compound	space group	system	theory	remark	result	lab value
1T-SnSe2	P-3m1	-0.75% biaxial strain in the (10-10) plane	HSE06+D3	-	average electron effective mass 0.35 m₀	unstrained SnSe2 (trigonal, P-3m1): electron mass 2.9 m_e (density-of-states)
BaSr₃Pt₄Te₄	C2/m	-0.5% [010] uniaxial strain	HISS	-	computed band-gap energy 0.00 eV	-
YBiO₂Te	P2₁/m	-	PBEsol	-	E_onset (α = 10 μm⁻¹) 2.456 eV; reflectance R at λ = 589 nm 34.64 %; refractive index n (λ = 589 nm) 3.851; optical extinction coefficient at a wavelength of 589 nm 0.191; refractive index n (λ = 193 nm) 1.457; optical extinction coefficient at a wavelength of 193 nm 1.983	-
TiMnCoSn	F4̄3m	-	r2SCAN	-	compression modulus 195 GPa	-
rhombohedral lanthanum gallate	-	-	r2SCAN	doubtful	harmonic average of the effective mass of holes over crystal directions 1.323 m₀	-
Ta₂WVTe₈	P3m1	(0001) in-plane biaxial strain of +1.6%	r2SCAN+rVV10	doubtful: the cells may be in different spin or electronic states, so their differences needn't come from the stated change	density of states within about 0.4 eV of the Fermi energy 0.468 states/eV per atom; degree of spin polarisation around EF 12.34 %; strain energy per atom 5.680 meV per atom	-
HfTi₃Si₂C₆	P3m1	+2.4% [112̄0] uniaxial strain	B3PW91	-	computed band-gap energy 1.87 eV	-
TaNbMn	Imma	-	PBEsol+DMFT	-	largest paramagnetic-state d-shell local moment at long times 0.684 μ_B; largest instantaneous d-shell magnetic moment 2.098 μ_B; quasiparticle mass enhancement 1/Z 1.523	-
MgB₂GeO₆	R3̄	applied [11̄00]–[0001] shear of +3%	DD-r2SCANH	-	computed minimum direct energy gap 8.538 eV	-
Fe₃Pd₅	P4/mmm	-2.4% [100] uniaxial strain	MS0	-	density of states within about 0.2 eV of the Fermi energy 0.579 states/eV per atom; degree of spin polarisation around EF -44.63 %; largest on-site spin moment 3.200 μ_B	-
Ti2TaNbCo12	P4/mmm	-	MS1	doubtful: it includes the strain energy of another functional's geometry	formation energy per atom -0.26 eV per atom	-
NbSSe	R3m	-	rVV10	-	computed band-gap energy 0.00 eV	-
AgAu₄PdSn₂	Pm	Pm site ordering, fraction of unlike pairs = 67%	OFR2	doubtful: it includes the strain energy of another functional's geometry	formation energy per atom -0.08 eV per atom	-
Eu2PBr	R-3m	+2% uniaxial strain along [11-20]	PBEsol	-	volume 26.8 Å³ per atom	unstrained Eu2PBr (R-3m): volume 30.39 Å³/atom (diffraction)
Sr₃NbN₃	Cmcm	-	HSE06	doubtful	harmonic average of the effective mass of holes over crystal directions 1.271 m₀	-
gadolinium vanadate (GdVO₄)	I4₁/amd	-	PBEsol	-	volume 13.6 Å³ per atom	volume 13.86 Å³/atom (293 K, diffraction)